Computed values

ZrMn9O15 in Cm by PBE+U → net moment 1.48 μB/atom
In4PAs3 in P3m1 by LDA (remark: doubtful: it includes the strain energy of another functional's geometry) → energy of formation -0.16 eV/atom
wurtzite BP in P63mc by PET-OMat-S+D3(BJ) (machine-learned potential) → volume 11.4 Å³/atom; vs measured: BP (F-43m): volume = 11.77 Å³/atom (diffraction)
Li2CrSe2 in P-4m2 by LDA → calculated band gap 0.00 eV
Ta4GeC3 in P-43m by LDA → density of states within about 0.2 eV of the Fermi level 0.374 states/eV per atom
GeBiSbTe4, isolated sheet by MS2 (remark: doubtful) → ionization energy 4.80 eV
DyTbNi2Sb2 in P6_3/mmc by PBE → volume 21.1 Å³/atom
ZrTiVN in P-6m2, ε_biax = -1% in the (0001) plane by PET-OMAD-S (machine-learned potential) → energy relative to the unstrained cell 2.846 meV/atom, mean in-plane stress, positive in tension -3.287 GPa
Cu2AlGaO4 in P-3m1, -0.8% biaxial strain in the (10-10) plane by WC → calculated smallest direct gap 1.967 eV
Cd2Ta2O7 in Fd-3m, +3% uniaxial strain along [110] by PBEsol → volume 12.9 Å³/atom; vs measured: unstrained Cd2Ta2O7 (Fd-3m): volume = 12.71 Å³/atom (diffraction)
TaNb4N5 in Amm2, ε_biax = +2.25% in the (001) plane by r2SCAN (remark: doubtful: two programs disagree under PBEsol) → energy relative to the unstrained cell 24.63 meV/atom
C15 ZrV2, ε_biax = -1.2% in the (001) plane by r2SCAN+rVV10 → density of states within about 0.2 eV of the Fermi level 1.992 states/eV per atom, energy relative to the unstrained cell 0.028 meV/atom, mean in-plane stress, positive in tension 0.046 GPa
ThRu2Sn2 in I4/mmm by r2SCAN → density 10.33 g/cm³, mean distance to the nearest neighbour 2.757 Å, lattice constant a 4.532 Å, lattice constant c 10.51 Å, mean distance from the Sn site to its 5 nearest neighbours 2.622 Å
SrLaInO4 in I4mm by PBE → energy of formation -2.52 eV/atom
BaRu2P2 in I4/mmm by PBEsol → volume 19.2 Å³/atom
indium monoselenide (InSe), isolated sheet, biaxial in-plane strain ε = +1.2% by vdW-DF-C09 → electron affinity 4.47 eV
tantala (Ta2O5) in Cmmm, uniaxial [010] strain of +1% by PBE → longest distance from Ta to its first shell of neighbours 2.251 Å, mean transverse strain -0.283 %
CdFe2SiO6 in P-3m1 by PBEsol → net moment 0.66 μB/atom
MgZnO2 in R-3m by rigid-ion Morse (force field) → energy relative to the Cmmm (form 1) structure -122.0 meV/atom
SbB3N4 in P-6m2, in the unit cell of AlB3N4 by r2SCAN+rVV10 → density of states within about 0.2 eV of the Fermi level 0.089 states/eV per atom
TiZrPTe2, isolated sheet by PBE → density of states within about 0.2 eV of the Fermi level 0.452 states/eV per atom
BeCdNBr in P3m1, at a pressure of 5 GPa by MACE-MPA-0 (machine-learned potential) → volume 17.2 Å³/atom
HfTi3O8 in Cm by PBE (remark: doubtful: it includes the strain energy of another functional's geometry) → energy of formation -3.10 eV/atom
YMnBi2 in I4/mmm, ε_biax = +3% in the (100) plane by MACE-MPA-0 (machine-learned potential) → volume 26.6 Å³/atom
bismuth tellurobromide (BiTeBr) in Pnma by r2SCAN+D4 → hole mass (harmonic mean over directions) 1.588 m_e
Na3CaYSe4 in P-43m by PBE → calculated smallest direct gap 2.684 eV
Ag3Ni3Sn2 in P4mm by r2SCAN (remark: doubtful: it includes the strain energy of another functional's geometry) → energy of formation 0.05 eV/atom
W2MoReTe8 in Pm by PBE+D3(BJ) → shortest distance from W to its first shell of neighbours 2.709 Å, longest distance from W to its first shell of neighbours 2.844 Å
Zr2MoHfSi4 in Pm by r2SCAN → density 7.167 g/cm³, mean distance to the nearest neighbour 2.547 Å, lattice constant a 5.185 Å, lattice constant b 3.762 Å, lattice constant c 6.764 Å, β of the conventional cell 91.44 °
wurtzite aluminum phosphide in P6_3mc by MACE-MPA-0 (machine-learned potential) → lowest optical phonon at the zone centre (negative if imaginary) 108.8 cm⁻¹
KAg2PS4 in I-42m, at a pressure of 2 GPa by r2SCAN+D3(BJ) → hole mass (harmonic mean over directions) 0.476 m_e
KNaSeO4 in P-3m1 by optB88-vdW (remark: doubtful) → hole mass (harmonic mean over directions) 4.308 m_e